{"compound": "Hf4VS8Te2", "space_group": "P3m1", "method": "HSE03", "computed band gap [eV]": 0.0}
{"compound": "ordered SrCd0.5Zn0.5OSe", "space_group": "P3m1", "method": "hybrid DFT (HSE06)", "formation energy [eV/atom]": -1.8}
{"compound": "In6WO12", "space_group": "R-3", "method": "DFT (r2SCAN)", "computed band gap [eV]": 2.7}
{"compound": "NaBrI6", "space_group": "R-3m", "method": "PET-OMat-S (machine-learned potential)", "formation energy [eV/atom]": -0.5}
{"compound": "vanadyl molybdate", "space_group": "P4/n", "method": "DFT (PBEsol)", "magnetic moment [μB/atom]": 0.1}
{"compound": "Au4B4TeSSe6", "space_group": "P1", "method": "hybrid DFT (HSE06)", "volume [Å³/atom]": 19}
{"compound": "Mg2Sn4CN", "space_group": "P-3m1", "method": "hybrid DFT (HSE06)", "remark": "doubtful: it includes the strain energy of another functional's geometry", "formation energy [eV/atom]": 0.6}
{"compound": "Cd3ZnTe2Se2", "space_group": "Cm", "system": "P1 order with 50% unlike pairs", "method": "DFT (PBEsol)", "density [g/cm³]": 5.749, "mean distance to the nearest neighbour [Å]": 2.572, "lattice constant a [Å]": 12.29, "lattice constant b [Å]": 8.752, "lattice constant c [Å]": 8.759, "β of the conventional cell [°]": 90.02}
{"compound": "IrNi3Cu4", "space_group": "Cmm2", "method": "hybrid DFT (HSE06)", "computed band gap [eV]": 0.0}
{"compound": "AlNiO3", "space_group": "R3c", "method": "DFT (PBEsol)", "density of states within about 0.2 eV of the Fermi level [states/eV per atom]": 0.244, "shear modulus (Hill average) [GPa]": 113.0, "Young's modulus (Hill average) [GPa]": 292.8, "elastic constant C11 [GPa]": 393.5, "elastic constant C12 [GPa]": 171.2, "elastic constant C13 [GPa]": 157.8}
{"compound": "CuCo5", "space_group": "Cmmm", "system": "+0.75% biaxial strain parallel to (100)", "method": "hybrid DFT (HSE06)", "computed band gap [eV]": 0.0}
{"compound": "RhCo7", "space_group": "Fm-3m", "system": "+1.5% biaxial strain parallel to (001)", "method": "SOGGA", "magnetic moment [μB/atom]": 1.6}
{"compound": "Zn3STe2", "space_group": "P3m1", "method": "DFT (LDA)", "computed band gap [eV]": 0.2}
{"compound": "C16H2Br2F10N4", "space_group": "P-1", "system": "4 GPa", "method": "vdW-DF2", "hole mass (harmonic mean over directions) [m_e]": 2.466}
{"compound": "gallium arsenate", "space_group": "C2/m", "experiment": "GaAsO4 (P3121): volume = 13.61 Å³/atom (173 K, diffraction)", "method": "DFT (PBEsol)", "volume [Å³/atom]": 11}
{"compound": "ordered Cd0.625Hg0.375Se0.75Te0.25", "space_group": "R3m", "system": "uniaxial [1-100] strain of -1.5%", "method": "DFT (PBEsol)", "volume [Å³/atom]": 30}